| crystal | space group | system | lab value | functional | remark | result |
|---|---|---|---|---|---|---|
| B2NP(11-20) slab | R3m, rhombohedral | 7.3 Å thick film | - | revPBE | - | CBM depth below vacuum 4.74 eV |
| LiFeP | P4/nmm | - | - | SCAN | - | DOS within ~0.4 eV of EF 0.550 states/eV per atom |
| BeCdZn2S4 | P3m1 | neutral Cd vacancy, 32-atom cell | - | GGA-PBEsol | - | avg. 1NN radial relaxation around the defect (+ outward, − inward) -0.250 Å; max. displacement of host atoms 0.292 Å |
| Zn2As3I | C2/c | (001) surface, 11.6 Å film | - | GGA-PBE | - | E_vac − EF 4.74 eV |
| Ga4P3As | Amm2, orthorhombic | - | - | PET-MAD-S 1.6 (machine-learned potential) | - | average volume per atom 20.8 Å^3/atom |
| In2GaAl2As5 | Cm, monoclinic | neutral As on the Al site (site 1 of 2), 30-site supercell, all Δμ = 0 relative to the elemental phases | - | PET-OMat-S (machine-learned potential) | - | energy of formation 1.90 eV |
| tetragonal HfO2(100) slab | - | 5.4 Å thick film | - | AM05 | - | valence band maximum below the vacuum level 4.45 eV |
| LaCu2 | P6/mmm | (11-20) surface, 4.3 Å film | - | GGA-PBEsol | - | surface energy 1.33 J/m2 |
| ZrN(10-10) slab | P6_3/mmc, hexagonal | 11.0 Å thick film | - | GGA-PBEsol | - | DOS within ~0.2 eV of EF 0.385 states/eV per atom |
| CdBe4S3Se2(11-20) slab | R3m, rhombohedral | 7.2 Å thick film | - | GGA-PBEsol | - | theoretical band gap Eg 2.70 eV |
| CdZnO2(11-20) slab | R3m, rhombohedral | 5.1 Å thick film | - | MACE-MPA-0 (machine-learned potential) | - | surface energy 0.70 J/m2 |
| alpha-quartz BeF2 | P3121 | Li substituting for Be, 11.1% Li | - | r2SCANh | - | theoretical maximum gap around the Fermi energy 8.839 eV; theoretical energy gap between occupied and unoccupied states 0.403 eV; total spin magnetic moment of the cell 1 μB; maximum site-projected spin moment 0.266 μB |
| LiSbSn2O6 | R3 | - | - | GGA-PBE | - | length of lattice vector a 5.631 Å; unit-cell parameter c 14.17 Å |
| α-quartz SiO2 | - | - | volume = 12.56 Å³/atom (298 K, diffraction) | GGA-PBEsol | - | average volume per atom 12.8 Å^3/atom |
| LiMgN | P4_2/mmc, tetragonal | - | LiMgN (alloy, Fm-3m): band gap = 3.2 eV (photoacoustic spectroscopy) | HSE06@PBE | - | theoretical lowest direct band-gap energy E_dir 3.294 eV |
| Sc3InN4 | I4/mmm, tetragonal | neutral Sc-site vacancy (site 1 of 2), 32-site supercell, all Δμ = 0 relative to the elemental phases | - | GGA-PBE | - | energy of formation 8.69 eV |
| HfNbV2O8 | Pmmm | - | - | LDA | - | net spin moment 0.24 μB/atom |
| W2Mo2SSe7 | P3m1, trigonal | neutral Se on the W site (next to 6 Se), supercell size: 36 atoms | - | r2SCAN+D3(BJ) | - | avg. 1NN radial relaxation around the defect (+ outward, − inward) 0.135 Å; max. displacement of host atoms 0.185 Å |
| B2 AlRu | Pm-3m | Sc substituting for Al, 12.5% Sc | - | PBE+SOC | doubtful | DOS within ~0.4 eV of EF 0.756 states/eV per atom |
| rock-salt ScN(001) slab | - | 11.2 Å thick film | - | PW91 | - | DOS within ~0.2 eV of EF 0.016 states/eV per atom |
| SrCaH4 | Pmc2_1, orthorhombic | - | - | BLYP+D3(BJ) | - | average volume per atom 12.7 Å^3/atom |
| Bi3Sb5S6Se6 | - | atomically thin sheet | - | HSE06 | doubtful | valence band maximum below the vacuum level 5.73 eV |
| Li2CuW2O8 | P-1, triclinic | - | ordered moment = 0.65 μB (for Cu, 1.5 K, neutron powder diffraction) | PW91 | - | maximum site-projected spin moment 0.578 μB |
| germanane (GeH) | P-3m1, trigonal | atomically thin sheet, 3L | - | PBE0@PBE | - | CBM depth below vacuum 3.00 eV |